First-principles data

Rb3InH6 (rubidium indium hydride) (#225)
functional: r2SCAN
volume: 19.4 Å³ per atom

NiAs-type PtSn
functional: WC
volume: 20.3 Å³ per atom
experimental value: volume = 19.81 Å³/atom (diffraction)

HgMg5S2Se2Te2 (#1)
functional: PBEsol
volume: 27.4 Å³ per atom

ordered MgS0.5Se0.5 (#166), -1% biaxial strain in the (0001) plane
functional: HSE06
volume: 18.6 Å³ per atom

CrSi2 (chromium silicide) (#139)
functional: LAK
volume: 11.8 Å³ per atom
experimental value: CrSi2 (P6422): volume = 12.02 Å³/atom (diffraction)

L12 GeNi3, -0.8% uniaxial strain along [111]
functional: HSE06
volume: 10.9 Å³ per atom

Mg3Ir2RhSi3 (magnesium iridium rhodium silicide) (#189)
functional: LDA
volume: 14.3 Å³ per atom

ordered In0.75Ga0.25Sb0.25As0.75 (#38)
functional: HSE06
volume: 28.6 Å³ per atom

Pd2Tl3 intermetallic (#164)
functional: vdW-DF
volume: 25.3 Å³ per atom

cubic F6MnZr (#225), +0.5% biaxial strain in the (001) plane
functional: PET-OMat-S (machine-learned potential)
volume: 18.2 Å³ per atom

Sr2TiPtO6 (strontium titanium platinum oxide) (#87)
functional: HSE06
volume: 12.0 Å³ per atom

ordered Mg0.25Zn0.75S (#215), -4.5% biaxial strain in the (001) plane
functional: PBEsol
volume: 19.2 Å³ per atom

LaAgF4 (P4/mmm)
functional: SevenNet-0 (machine-learned potential)
volume: 16.7 Å³ per atom

Cu2HgSe2Te2Zr (#42)
functional: r2SCAN
volume: 27.3 Å³ per atom

ordered Mg0.25Cd0.5Zn0.25S (#6)
functional: r2SCAN
volume: 23.2 Å³ per atom

NiIn2 intermetallic (#225)
functional: MS2
volume: 19.1 Å³ per atom